Simulation summary

cubic Mg2Si (magnesium silicide) (space group Fm-3m); HSE06@PBE; calculated smallest direct gap 2.586 eV [measured: smallest direct gap 2.17 eV (roughly, at 77 K, by reflectivity)]
MgF2 (space group P6222); PBEsol+D3; calculated smallest direct gap 6.506 eV [measured: MgF2 (P42/mnm): band gap 12.4 eV (reflectance)]
rhombohedral silver niobium sulfide AgNbS3 (space group R3c), +3.6% strain along the [1-100] axis, no transverse cell relaxation; HSE06@PBE; calculated smallest direct gap 1.261 eV
La2ScAlO6 (space group P4/mmm); HSE03; calculated smallest direct gap 4.121 eV
orthorhombic HfWSi2O8 (space group Imm2), ε_biax = +2% in the (001) plane; DFT (r2SCAN); calculated smallest direct gap 0.539 eV
monoclinic ordered In0.375Ga0.625P (space group Pm); HSE06@PBE; calculated smallest direct gap 1.905 eV
cinnabar-type HgSe (space group P3221); DFT (LDA); calculated smallest direct gap 0.594 eV [measured: HgSe (F-43m): band gap 0.0 eV (zero-gap material)]
B2 thallous chloride, with the lattice vectors of TlBr; B3PW91; calculated smallest direct gap 3.311 eV [measured: unstrained TlCl (Pm-3m): smallest direct gap 3.42 eV]